First-principles data

crystal & symmetry & system & theory & average volume per atom [Å^3/atom] & expt. \\
\hline
chalcopyrite ZnGeAs₂ & - & - & r²SCAN+rVV10 & 22 & volume 22.40 Å³/atom (diffraction) \\
orthorhombic Sc₃Ru₄Al & Pmmm & - & r2SCAN meta-GGA & 16 & - \\
KZrS2F & P21/m & - & r2SCAN meta-GGA & 23 & - \\
orthorhombic LiLa₄CoO₈ & Cmmm & - & r2SCAN meta-GGA & 13 & - \\
rhombohedral Cs₃AgTe₂ & R-3c & - & r²SCAN+rVV10 & 52 & - \\
Sc2PdAl & P4/mmm & - & r2SCAN meta-GGA & 19 & - \\
hexagonal TiCrB₄ & P6/mmm & - & r2SCAN meta-GGA & 8 & - \\
TaBO4 & I41/amd & - & r2SCAN meta-GGA & 9 & volume 8.82 Å³/atom (diffraction) \\
monoclinic YHf₃N₄ & C2/m & - & r2SCAN meta-GGA & 12 & - \\
Cu2MgSiSeS3 & Cm & - & r²SCAN+rVV10 & 19 & - \\
Ga2Al4O9 & P-3c1 & - & r2SCAN meta-GGA & 9 & - \\
orthorhombic Pb₂₄O₂₃S & Amm2 & - & HSE06+D3 & 20 & - \\
Hf7TiO16 & P1 & - & r²SCAN+rVV10 & 11 & - \\
Hf36AgGe12N12 & Pm & no spin & r2SCAN meta-GGA & 16 & - \\
Cu2SiTe2S & Imm2 & - & r²SCAN+rVV10 & 22 & - \\
tetragonal NiRhSn₄ & P4/mmm & - & r2SCAN meta-GGA & 21 & - \\
triclinic Ba₇HoAl₁₆O₃₂ & P1 & - & r²SCAN0 & 15 & - \\
hexagonal BaRh₆B₄ & P6/mmm & - & r2SCAN meta-GGA & 14 & - \\
monoclinic HgGa₄As₄S & Cm & - & r²SCAN+rVV10 & 23 & - \\
trigonal AlGeTe₃ & P-31m & - & HSE06+D3 & 28 & - \\
hexagonal K₄P₂O₇ & P6₃/mmc & - & HSE06 hybrid DFT & 18 & - \\
BiIn24Al7N32 & P1 & - & r²SCANh & 14 & - \\
Tb2SiO5 & P21/c & - & r2SCAN meta-GGA & 13 & - \\
orthorhombic SnSe₃ & Cmcm & - & rev-vdW-DF2 & 24 & - \\
rhombohedral Sc₂GeSe & R-3m & - & r²SCAN+rVV10 & 21 & - \\
hexagonal WOs₃ & P6₃/mmc & - & r²SCAN+rVV10 & 14 & - \\
trigonal MnFeGe & P3m1 & - & r2SCAN meta-GGA & 13 & - \\
Ni7InAs2 & I4/mmm & - & r2SCAN meta-GGA & 13 & - \\
triclinic Ti₁₆Ge₂₄Si₈F & P1 & no spin & r2SCAN meta-GGA & 15 & - \\
hexagonal Hf₄GaC₂ & P6₃/mmc & - & r2SCAN meta-GGA & 16 & - \\
orthorhombic AgBiPtS₂ & Cmc2₁ & - & r2SCAN meta-GGA & 22 & - \\
monoclinic Ca₂GaSnN & P2₁/m & - & r2SCAN meta-GGA & 21 & - \\